1. RhSn in P213: DFT (LDA) calculated bandgap energy 0.0 eV
2. TaYO4 in Cmmm, No. 65: r²SCAN0 calculated bandgap energy 5.2 eV [measured: TaYO4 (P2/c): optical gap = 5.1 eV (at an unstated temperature, from absorption and luminescence, on a powder)]
3. InKSe2 in I-42d, No. 122, -2% biaxial strain in the (001) plane: HSE06@PBE calculated bandgap energy 2.3 eV [measured: InKSe2 (C2/c): band gap = 2.71 eV (film, UV/visible spectroscopy)]
4. Pd3TaTi2Si3 in Amm2, No. 38, +3% shear strain between [010] and [100]: DFT-PBE calculated bandgap energy 0.0 eV
5. Ni4PtIrFe2 in Pmm2, No. 25: optB88-vdW calculated bandgap energy 0.0 eV
6. NiCoHfSi2 in Cmme, No. 67: SCAN calculated bandgap energy 0.0 eV
7. ordered MoS0.5Se1.5 in P3m1, No. 156: DFT (LDA) calculated bandgap energy 0.6 eV
8. anti-CdCl2-type Cs2O in R-3m, No. 166, +1.2% biaxial strain in the (0001) plane: DFT-PBEsol calculated bandgap energy 0.9 eV [measured: Cs2O (R-3m): band gap = 2.0 eV (n-type)]
9. Ga3InTeSe3 in P3m1, No. 156, -2.4% biaxial strain in the (0001) plane: PBE0@PBE calculated bandgap energy 2.2 eV
10. cubic LaAlO3 in Pm-3m, -1.5% uniaxial strain along [111]: DFT-PBEsol calculated bandgap energy 3.4 eV [measured: unstrained LaAlO3 (perovskite, R-3c): band gap = 5.6 eV]
11. PbMgSe2 in R3m, No. 160: HSE06@PBE calculated bandgap energy 1.6 eV
12. Sn3GeSSe7, sheet, +1% biaxial strain in its plane: DFT-PBEsol calculated bandgap energy 0.5 eV